Simulation summary

the monoclinic Mg₃HfTi₂N₆(010) surface in C2/m (9.2 Å thick) was studied in optB88-vdW, where its electron affinity equals 3.31 eV.
Within r2SCAN, a neutral Cu vacancy defect (Vac_Cu) in orthorhombic Sc₃Cu₂Ga₉ in Immm (cell size N_atoms = 42) is found to have a density of states within about 0.4 eV of the Fermi level of 0.335 states/eV per atom.
Within r2SCAN, a W atom occupying an In lattice site (W_In) in rhombohedral IGZO (InGaZnO₄) in R3m (on 1 of 4 sublattice sites) is found to have a net spin moment of the cell of 2.906 μB and a largest spin moment on one atom of 1.650 μB.
Gd substituting for Nb in Nb3S4 in P63/m (1 in 12) was studied in PBEsol, where its density of states within about 0.4 eV of the Fermi level equals 0.388 states/eV per atom, its spin polarisation near the Fermi level equals -0.57 %, its net spin moment of the cell equals 6.903 μB and its largest spin moment on one atom equals 6.809 μB.
Within HISS, the orthorhombic ordered GaAs₀.₅Sb₀.₅(110) surface in Pmn2₁ (8.1 Å thick) is found to have an ionization potential of 5.23 eV.
Within PBEsol+D3(BJ), K3Au3As2 in R-3m is found to have a theoretical band gap of 1.12 eV.
The neutral Te self-interstitial (Teᵢ) in rhombohedral ordered ZnSe₀.₆Te₀.₄ in R3m (vs. pure elements, 40 atoms/cell) was studied in optB88-vdW (remark: doubtful: it includes the strain energy of another functional's geometry), where its formation energy equals 3.12 eV.
orthorhombic La₂TaN₃O in Immm was studied in r2SCAN+rVV10, where its hole mass (harmonic mean over directions) equals 0.398 m_e.
CaMgLa4Se3S3 in P2/m was studied in HSE06, where its density of states within about 0.4 eV of the Fermi level equals 0.272 states/eV per atom.
An Au atom occupying a Nb lattice site (Au_Nb) in cubic calcium pyroniobate (Ca₂Nb₂O₇) in Fd3̄m (on 1 of 8 sublattice sites) was studied in HSE06 (remark: doubtful), where its theoretical widest gap near the Fermi level equals 1.177 eV. Experimentally, undoped Ca2Nb2O7 (phase not stated) has a band gap of 4.3 eV (powder).
monoclinic WNbV₂C₃ in Cm was studied in PBEsol, where its volume equals 10.6 Å³ per atom.
Within PBEsol, the rhombohedral Hf₂Ta₂C₃(112̄0) surface in R3m (6.4 Å thick) is found to have a surface energy of 3.43 J/m².
rhombohedral lead hafnate (PbHfO₃) in R3̄ was studied in HSE12s, where its theoretical band gap equals 3.94 eV. When PbHfO3 (perovskite, Pbam) is measured, the band gap is 3.4 eV (optical measurement).
A neutral As interstitial in Rb2As3 in Fmmm (30-atom cell, As-rich) was studied in MACE-MPA-0 (machine-learned potential), where its formation energy equals 0.74 eV.
Within PET-OMat-S (machine-learned potential), a Ta atom occupying a W lattice site (Ta_W) in rhombohedral Nb₄W₂RuCu in R3̄m (on 1 of 8 sublattice sites) is found to have a substitution energy of 0.07 eV.
Within HSE06+BSE, a 2D slab of rhombohedral GeSbTe₃ in R3̄ (1L nanosheet) is found to have a binding energy of the lowest direct exciton of 0.353 eV and an energy of the lowest bright exciton of 1.428 eV.
A (10-11) film of Ti3In2 (about 8 Å thick ({411} on the underlying cubic axes), with Al for the outermost In) was studied in LDA, where its work function equals 4.15 eV.
Within HSE06, neutral O in an interstitial position (Oᵢ) in rhombohedral bismuth selenide (Bi₂Se₃) in R3̄c (cell size N_atoms = 30) is found to have a theoretical widest gap near the Fermi level of 1.069 eV and a theoretical gap between filled and empty levels of 1.069 eV. As measured, undoped Bi2Se3 (phase not stated) has a band gap of 0.3 eV (direct).
Within PET-OMat-S (machine-learned potential), rhombohedral SrCa₂Zn₉ in R3̄m is found to have a shear modulus (Hill average) of 22.30 GPa, a Young's modulus (Hill average) of 58.07 GPa, an elastic constant C11 of 78.96 GPa, an elastic constant C12 of 39.58 GPa, an elastic constant C13 of 31.54 GPa and an elastic constant C33 of 77.94 GPa.
Cs2Sr4BiSbO10 in C2/m was studied in MACE-MPA-0 (machine-learned potential), where its bulk modulus equals 79 GPa.
A neutral Sn vacancy (next to 1 Ag, 2 Au and 3 Ni) in Ni2AuAgSn4 in C2/m (32-atom cell) was studied in optB88-vdW, where its density of states within about 0.4 eV of the Fermi level equals 0.517 states/eV per atom.
An As atom occupying an O lattice site (As_O) (site 1 of 4) in wadsleyite-type zinc silicate (on 1 of 16 sublattice sites) was studied in PBEsol (remark: doubtful), where its net spin moment of the cell equals 0.500 μB and its largest spin moment on one atom equals 0.177 μB.
Within HSE06, Lu substituting for V in AlB2-type VB2 in P6/mmm (1 in 8) is found to have a density of states within about 0.4 eV of the Fermi level of 0.277 states/eV per atom.
Within r2SCAN, Rh3Bi2S2 in I213 is found to have a density of states within about 0.4 eV of the Fermi level of 0.481 states/eV per atom.
Within HSEsol+SOC, the monoclinic Sc₃Ta₂NbC₆(010) surface in C2/m (14.3 Å thick) is found to have a density of states within about 0.2 eV of the Fermi level of 0.169 states/eV per atom.
Within DSH, rhombohedral ordered Mg₀.₅Cd₀.₅I₂ in R3̄m is found to have a theoretical widest gap near the Fermi level of 4.303 eV and a theoretical gap between filled and empty levels of 4.303 eV.
Within r2SCAN, rhombohedral CoPtGe₄ in R3̄m is found to have a density of states within about 0.4 eV of the Fermi level of 0.286 states/eV per atom.
the tetragonal MgYAu₂(110) surface in P4/mmm (4.8 Å thick) was studied in MS0, where its surface energy equals 0.92 J/m².
A vanadium atom occupying a Ti lattice site (next to 2 As, 3 Ga and 10 Ti) in hexagonal Ti₁₀Ga₃As₃ in P6̄2m (on 1 of 20 sublattice sites) was studied in r2SCAN+rVV10 (remark: doubtful), where its net spin moment of the cell equals 0.135 μB.
Within HSE06, the rhombohedral Pb₄GeTe₅(112̄0) surface in R3̄m (4.5 Å thick) is found to have an ionization potential of 4.96 eV.
ilmenite NiTiO3 in R-3 was studied in MS1 (remark: not the ground state), where its theoretical widest gap near the Fermi level equals 2.216 eV and its theoretical gap between filled and empty levels equals 2.216 eV.
The (100) surface of tetragonal europium dicarbide (EuC₂) in I4/mmm (5.7 Å thick) was studied in HSE06, where its density of states within about 0.2 eV of the Fermi level equals 0.284 states/eV per atom, its spin polarisation near the Fermi level equals 60.22 % and its largest spin moment on one atom equals 6.846 μB.